We ran RS-DDH on InAlTe3 (C2/m) and found that its calculated smallest direct gap is 1.125 eV.
Measurements on Mg0.25Zn0.75O (alloy, wurtzite, P63mc) find a band gap of 3.8 eV (film, 300 K, optical absorption). When MgZn₃O₄ (R3̄m, #166) is calculated with HSE06, the calculated smallest direct gap is 3.409 eV.
When CdZn₂Se₃ (P3m1, #156) is calculated with WC, the calculated smallest direct gap is 0.657 eV.
When In₃Ga₄As₇ (R3m, #160) is calculated with HISS, the calculated smallest direct gap is 0.844 eV.
In the lab, BN (hexagonal (layered), P63/mmc) shows a smallest direct gap of 6.42 eV (film, 300 K, photocurrent excitation spectroscopy). When c-boron nitride is calculated with PBEsol, the calculated smallest direct gap is 8.813 eV.
When Cu₃VS₃Se (R3m, #160) (-0.75% axial strain in the [112̄0] direction) is calculated with B3LYP, the calculated smallest direct gap is 2.593 eV, the energy relative to the unstrained cell is 0.182 meV/atom and the uniaxial stress, positive in tension is -0.350 GPa.
We ran RS-DDH on Cs₂NaLuCl₆ double perovskite and found that its calculated smallest direct gap is 8.261 eV.
When ScAlN₂ (P4/mmm, #123) (P = 4 GPa) is calculated with r²SCAN, the calculated smallest direct gap is 1.103 eV.
We ran HSE06 on SiTe₂ (silicon ditelluride) (I4̄2d, #122) and found that its calculated smallest direct gap is 2.245 eV.
We ran HISS on ZnIn₄Sb₄S (R3m, #160) and found that its calculated smallest direct gap is 0.600 eV and its hole mass (harmonic mean over directions) is 0.118 m_e.
When YTlSnI₆ (P312, #149) is calculated with GW (G0W0@HSE06), the calculated smallest direct gap is 4.368 eV.
We ran HSE06 on SrN₃Cl (P2₁/m, #11) and found that its calculated smallest direct gap is 5.802 eV.
When LaAuO₂ (P6₃/mmc, #194) is calculated with HSE06, the calculated smallest direct gap is 3.763 eV.
When Pb₄CdSe₅ (R3̄m, #166) is calculated with HSE06, the calculated smallest direct gap is 0.785 eV.
We ran HSE06 on Li₂RaGeSe₄ (I4̄2m, #121) (under biaxial strain of +1.6% in the (001) plane, other dimensions fixed) and found that its calculated smallest direct gap is 2.445 eV, its energy relative to the unstrained cell is 3.633 meV/atom and its mean in-plane stress, positive in tension is 1.295 GPa.
When Ba₂Ag₂SeTeF₂ (P4mm, #99) (biaxially strained by -1.5% in the (100) plane) is calculated with DD-RSH-CAM, the calculated smallest direct gap is 2.825 eV.
We ran TM on 2H-YCuO2 (P63/mmc) (-1% biaxial strain in the (0001) plane) and found that its calculated smallest direct gap is 2.698 eV.
When Y2H2SeS3 (Pm) (-0.75% uniaxial strain along [010]) is calculated with rVV10, the calculated smallest direct gap is 2.120 eV.
When MgSiO3 (enstatite, Pbca) is measured, the band gap is 8.8 eV (300 K, normal-incidence specular reflectance). When high-pressure clinoenstatite (magnesium metasilicate) (C2/c, #15) is calculated with SCAN0, the calculated smallest direct gap is 7.968 eV.
When Mg₂CdZnO₄ (R3m, #160) is calculated with evGW0@r2SCAN, the calculated smallest direct gap is 3.538 eV.
We ran HSE06 on SrO₂ (strontium peroxide) (Cmcm, #63) (biaxially strained by -1% in the (001) plane) and found that its calculated smallest direct gap is 4.859 eV.
When YVS₄ (I4₁/a, #88) is calculated with HSE06, the calculated smallest direct gap is 1.338 eV.
We ran HSE06 on ZnGaAlSeS₂Te (P1, #1) and found that its calculated smallest direct gap is 2.491 eV.
When CuAgZnSiSTe3 (P1) is calculated with PBEsol0, the calculated smallest direct gap is 1.708 eV.
We ran optB86b-vdW on thortveitite (scandium disilicate) (+0.5% axial strain in the [001] direction) and found that its calculated smallest direct gap is 4.552 eV.
When As2O3 (monoclinic, P21/c) is measured, the band gap is 4.0 eV. We ran HSE06+D3(BJ) on As₂O₃ (arsenic trioxide) (Pnma, #62) and found that its calculated smallest direct gap is 3.495 eV.
We ran rVV10 on Zr₂SnS₂Se₄ (P3m1, #156) and found that its calculated smallest direct gap is 1.021 eV.
We ran DD-r2SCANH+SOC on ZnHfF₆ (R3̄, #148) (with the lattice vectors of ZnTiF₆) and found that its calculated smallest direct gap is 12.63 eV.
When In₂Ga₂AlSb₅ (R3m, #160) is calculated with CAM-B3LYP+SOC, the calculated smallest direct gap is 2.182 eV.
We ran SCAN0 on Cs4PdPtH4 (Cmmm) and found that its calculated smallest direct gap is 2.754 eV.
We ran mBJ on hafnon (hafnium silicate) (biaxially strained by +2% in the (110) plane) and found that its calculated smallest direct gap is 7.215 eV.
We ran TM on CuAl₄GaO₈ (R3m, #160) and found that its calculated smallest direct gap is 0.491 eV.